Calculated properties

Crystal  Symmetry  System  Functional  Calculated band gap [eV]  experimental value
iridium disulfide  Pnma, no. 62  at the r2SCAN geometry  r2SCANh  1.1  optical gap = 0.9 eV (300 K, direct)
Zn₃P₂S₈  P4̄n2, no. 118  -  HSEsol  3.4  band gap = 3.12 eV (optical)